Calculated properties

compound	symmetry	system	method	computed band gap [eV]	measured
BaGeSb	P-6m2	-	HSE06	0.0	-
tricalcium tungstate	C2/m	-	HSE06	4.6	Ca3WO6 (P21/c): band gap 3.6 eV (powder, diffuse reflectance)
hexagonal gallium(III) sulfide	-	-2% (0001) biaxial strain	evGW@r2SCAN	3.7	unstrained Ga2S3 (Cc): band gap 3.2 eV
Cs3Cl2I	P-3m1	-	rSCAN	4.3	-
Cd$_{3}$ZnTe$_{4}$	Amm2	+3% [100] uniaxial strain, lateral dimensions fixed	HSE06	1.4	-
HfZrW$_{4}$	F-43m	-	HSE06	0.0	-
RhBiSe	P213	-	evGW@r2SCAN	0.9	-
Rh2CuAl3	P4/mmm	-	HSEsol	0.0	-
H$_{2}$Sn$_{2}$SOI$_{2}$	Cm	-	HSE06	2.4	-
GaAlInBP$_{4}$	Pm	-	r²SCAN	0.8	-
Zn6SeTe5	P-4m2	-	WC	1.1	-
LaBiAl2O6	Imm2	-	r²SCAN	3.9	-
LuTi2TaO8	I-4m2	-	LDA	2.6	-
K$_{2}$MnCl$_{4}$Br$_{2}$	I4/mmm	-1.2% (001) biaxial strain	PBEsol	0.7	-
Zr2C	Fd-3m	on the lattice of Ti2C	HSE06	0.0	-
YAgS2	P2/m	-	HSE06	3.0	-
cadmium telluride	R3m	-	r2SCAN+SOC	0.9	CdTe (F-43m): band gap 1.56 eV (bulk)
SbInF6	R-3	on the lattice of SbRhF6	evGW0@PBEsol	5.6	-
HfPt3S8	P-3m1	on the lattice of TiPt3S8	HSEsol	0.8	-
Li$_{2}$Tl$_{2}$SSe$_{3}$	C2	-	r2SCAN+D4	1.2	-
tetragonal lead titanate	-	-2% strain applied along the [100] axis	evGW0@r2SCAN	3.9	-
SrSbAs	P3m1	-	optB88-vdW	0.0	-
CsAgSnCl$_{6}$	P312	-	PBEsol+SOC	2.0	-
ZrHf3Al2C2	P3m1	-	HISS	0.0	-